{"formula": "tetragonal BeGeAs₂", "sg": "I4̄2d, no. 122", "xc": "LDA", "computed smallest direct gap [eV]": 1.003}
{"formula": "monoclinic MgPb₄S₄Se", "sg": "C2/m, no. 12", "case": "(100) facet, 11.8 Å slab", "xc": "HSE06", "computed smallest direct gap [eV]": 1.847}
{"formula": "tetragonal Cd₄HgSe₅ (cadmium mercury selenide)", "sg": "I4̄m2, no. 119", "case": "(100) facet, 4.3 Å slab", "xc": "HSEsol", "computed smallest direct gap [eV]": 2.461}
{"formula": "Au5BiS4", "sg": "P-1", "case": "(100) surface, 8.1 Å film", "xc": "PBEsol", "computed smallest direct gap [eV]": 0.950}
{"formula": "Cs4RbCuSb2", "sg": "R-3m", "case": "(11-20) surface, 12.7 Å film", "xc": "HSE06", "computed smallest direct gap [eV]": 0.722}
{"formula": "In2TiO3", "sg": "Pnma", "xc": "HLE17", "computed smallest direct gap [eV]": 1.579}
{"formula": "monoclinic Tl₅Br₄I", "sg": "C2/m, no. 12", "xc": "GW (G0W0@r2SCAN)", "computed smallest direct gap [eV]": 3.491}
{"formula": "rhombohedral CsRbHCl", "sg": "R3m, no. 160", "case": "(112̄0) facet, 4.5 Å slab", "xc": "TASK", "remark": "doubtful: the result may have an error that comes from the set-up or the analysis", "computed smallest direct gap [eV]": 3.795}
{"formula": "monoclinic HfZrS₄ (hafnium zirconium sulfide)", "sg": "C2/m, no. 12", "xc": "HISS", "computed smallest direct gap [eV]": 2.115}
{"formula": "monoclinic In₂Ga₂Se₃Te", "sg": "Pm, no. 6", "case": "sheet, thickness of 2 layers", "xc": "rVV10", "computed smallest direct gap [eV]": 0.583}
{"formula": "delafossite CuGaO2", "sg": "R-3m", "case": "(10-10) surface, 5.1 Å film", "xc": "HSE06", "remark": "doubtful: the gap is so narrow that the bands may be crossed or inverted", "computed smallest direct gap [eV]": 0.724, "measured": "CuGaO2 (Pna21): optical gap 1.47 eV (at an unstated temperature, by diffuse reflectance, on a powder)"}
{"formula": "Ga4BP5", "sg": "R3m", "case": "(11-20) surface, 3.7 Å film", "xc": "HISS", "computed smallest direct gap [eV]": 2.874}